- CdGeBr6, freestanding sheet: PBEsol theoretical band gap 1.58 eV
- Ta3TiC4 (Cmmm, orthorhombic): BLYP density of states N(E) averaged over approximately EF ± 0.2 eV 0.340 states/eV per atom
- ReMoO6 (Pmm2), -4.5% uniaxial strain along [010]: PBEsol (remark: doubtful) E_strained − E_unstrained 42.41 meV atom⁻¹
- ZnCdGe2O6 (R3, rhombohedral): r2SCAN+D3(BJ) theoretical minimum direct energy gap 2.414 eV
- In3GaSb2P2 (Cmm2, orthorhombic): PBE mean atomic volume 30.0 Å³/atom
- PtNi3SiGe3 (Pm), -2.4% biaxial strain in the (001) plane: PET-OMat-S (machine-learned potential) mean atomic volume 13.9 Å³/atom
- CsRbZrF6 (P-3m1, trigonal), P-3m1 configuration, 0% heteroatomic pairs: PBE theoretical band gap 6.82 eV
- BiSbTe3 (R3m, rhombohedral), (0001) biaxial strain, ε = -2.25%: HSE06 theoretical band gap 0.38 eV
- B2 TiRh: vdW-DF-C09 mean atomic volume 14.6 Å³/atom; vs experiment: TiRh (P4/mmm): volume 14.95 Å³/atom (diffraction)
- Bi5SbTe9, freestanding sheet, biaxial in-plane strain ε = +0.5%: HSEsol IP 5.65 eV
- BeS (Fm-3m, cubic): PBE formation enthalpy -0.50 eV/atom; vs experiment: BeS (zincblende, F-43m): formation enthalpy -56 kcal/mol (298.15 K, solution calorimetry)
- NbTiMoN3 (Amm2, orthorhombic), under biaxial strain of +1.6% in the (001) plane, other dimensions fixed: r2SCAN nearest-neighbor distance averaged over all atoms 2.187 Å, shortest bond length from Nb to its first coordination sphere 2.195 Å, longest Nb bond length in the first coordination shell 2.226 Å
- Sc4O3S3 (P2/m, monoclinic), pressure: 12 GPa: r2SCAN+D3(BJ) mean atomic volume 14.0 Å³/atom
- AlB3N3P (Imm2, orthorhombic), pressure: 1.5 GPa: GFN1-xTB (tight binding) electron effective mass m* 0.87 m_e
- Al5GaP6 (P31m, trigonal), under biaxial strain of +1.6% in the (0001) plane, other dimensions fixed: GFN1-xTB (tight binding) E_strained − E_unstrained 5.357 meV atom⁻¹, average of the two in-plane principal stresses (tension taken as positive) 2.408 GPa
- wurtzite AlSb (P63mc), +2.4% biaxial strain in the (11-20) plane, other dimensions held: PBE (remark: doubtful) direction-averaged optical dielectric constant 12.48, directionally averaged long-wavelength refractive index 3.532; vs experiment: unstrained AlSb (F-43m): refractive index 3.2 (298 K); unstrained AlSb (cubic, F-43m): electronic permittivity 10.24
- Al2Ga2P3As (Pm), at 1 GPa: PBEsol lattice parameter a 6.370 Å, unit cell dimension b 3.870 Å, cell length c 6.697 Å, density 3.634 g/cm^3, nearest-neighbor distance averaged over all atoms 2.362 Å, shortest bond length from Ga to its first coordination sphere 2.355 Å
- In2AlP2Sb (Imm2, orthorhombic), under biaxial strain of +1.5% in the (100) plane, other dimensions fixed: HSE06@PBE theoretical band gap 0.71 eV
- InAlNSb (P3m1, trigonal), uniaxial strain ∥ [0001]: -2%: PBE density of states N(E) averaged over approximately EF ± 0.2 eV 0.198 states/eV per atom, uniaxial stress (tension positive) -2.244 GPa
- La2BiFeO6 (R-3, rhombohedral): PBEsol (remark: doubtful) largest atomic spin magnetic moment 3.859 Bohr magnetons
- HfPtSe4 (C2/m, monoclinic), (100) biaxial strain, ε = -1%: r2SCAN+D3(BJ) (remark: doubtful: the gap is so narrow that the bands may be crossed or inverted) theoretical minimum direct energy gap 0.603 eV
- Nb2CAl MAX phase (P63/mmc): PBEsol formation enthalpy -0.60 eV/atom
- Mo: SCAN mean atomic volume 15.6 Å³/atom; vs experiment: volume 15.58 Å³/atom (diffraction)
- ordered Si2.5Ge0.5N4 (Pm, monoclinic), uniaxial strain ∥ [010]: -1.2%: PBEsol lattice parameter a 7.696 Å, unit cell dimension b 2.903 Å, cell length c 7.720 Å, density 3.607 g/cm^3, nearest-neighbor distance averaged over all atoms 1.738 Å, shortest bond length from N to its first coordination sphere 1.719 Å
- ScTlMo2O8 (P-3m1, trigonal), uniaxial strain ∥ [0001]: -1.2%: LDA hole eff. mass (directional harmonic avg.) 1.167 m_e
- Ga3TeSeS, freestanding sheet: r2SCAN nearest-neighbor distance averaged over all atoms 2.431 Å, vertical distance between the top and bottom atoms 5.204 Å, lattice parameter a 3.827 Å, unit cell dimension b 19.74 Å, Ga-site bond length averaged over the 4 nearest neighbours 2.479 Å
- Co3Sn2 (R-3m, rhombohedral), (0001) biaxial strain, ε = +1.5%: PBEsol mean atomic volume 15.0 Å³/atom
- Li2Ag3 (I4/mmm), +0.8% biaxial strain in the (001) plane: MACE-MPA-0 (machine-learned potential) mean atomic volume 16.7 Å³/atom
- In2AlP2As (Cm): PBE0 theoretical band gap 2.48 eV
- Ti3Sb (Pm-3n, cubic), uniaxial strain ∥ [110]: -1%: PBE density 6.202 g/cm^3, nearest-neighbor distance averaged over all atoms 2.685 Å, shortest bond length from Ti to its first coordination sphere 2.608 Å, longest Ti bond length in the first coordination shell 3.230 Å, ⟨ε⊥⟩ 0.443 %
- BaMgS2 (R-3m): PET-OMAD-S+D3(BJ) (machine-learned potential) c44 41.59 GPa, polycrystalline Poisson's ratio ν (Hill average) 0.290, longitudinal acoustic velocity (polycrystalline average) 5.016 km s⁻¹, transverse sound velocity vt of the polycrystalline aggregate 2.727 km s⁻¹, ΘD (elastic) 318.5 K
- Ti5B2Si (I4/mcm, tetragonal), at the lattice parameters of V5B2Si: r2SCAN theoretical band gap 0.00 eV